Computed values

- C5As4 (R3c): rev-vdW-DF2 (remark: doubtful: the cell is unstable against strain in DFT) elastic stiffness constant C11 4.42 GPa, elastic stiffness constant C12 4.25 GPa, elastic stiffness constant C13 1.52 GPa, elastic stiffness constant C33 20.88 GPa, elastic stiffness constant C44 -1.21 GPa
- rhombohedral diantimony tritelluride: M06-SX computed E_gap 0.53 eV; vs expt.: band gap 0.3 eV (300 K)
- In3Ta5 (Cmmm): r2SCAN meta-GGA computed E_gap 0.00 eV
- GaIr2Fe4Ge (P-4m2): r2SCAN meta-GGA bulk elastic modulus 203 GPa
- ullmannite-type PdSbSe: rSCAN near-Fermi-level density of states (DOS, window half-width ≈ 0.4 eV) 0.399 states/eV per atom
- CeGaO3 (cerium gallate) (Pm-3m): DFT (PBEsol) near-Fermi-level density of states (DOS, window half-width ≈ 0.2 eV) 1.794 states/eV per atom, spin polarization around the Fermi energy 100 %, maximum local spin moment 0.977 Bohr magnetons
- B4P3As (Amm2): DFT-LDA (remark: doubtful) electron effective mass m* 0.30 m₀
- ZrSnPt2Se8 (P1): OFR2 (remark: doubtful: it includes the strain energy of another functional's geometry) enthalpy of formation -0.67 eV atom⁻¹
- TlCu7 (Fm-3m): r2SCAN-L near-Fermi-level density of states (DOS, window half-width ≈ 0.2 eV) 0.245 states/eV per atom
- PtZrSi (P-62m): SevenNet-l3i5 (machine-learned potential) average volume per atom 16.6 A^3/atom; vs expt.: PtZrSi (Pnma): volume 16.17 Å³/atom (295 K, diffraction)
- PdRbCsC2 (P3m1): MACE-MPA-0 (machine-learned potential) lowest optical phonon frequency at Γ (imaginary shown as negative) 20.94 1/cm
- MgMnCu4Zn2 (P4/mmm), +3% biaxial strain in the (100) plane, other dimensions held: PBEsol+DMFT maximum dynamically screened moment of a d shell in the paramagnetic state 3.444 Bohr magnetons, max. instantaneous d moment 3.577 Bohr magnetons
- ordered InP0.5As0.5 (P-6m2): PET-MAD-S 1.6 (machine-learned potential) average volume per atom 22.2 A^3/atom
- vacancy-ordered double perovskite Rb2TeBr6 (Fm-3m): vdW-DF-cx average volume per atom 34.5 A^3/atom
- CuLuP2Se6 (P-31c): PET-OMAD-S+D3(BJ) (machine-learned potential) enthalpy of formation -0.43 eV atom⁻¹
- W2TiHfSi4 (Pmmm): OFR2 (remark: doubtful: it includes the strain energy of another functional's geometry) enthalpy of formation -0.14 eV atom⁻¹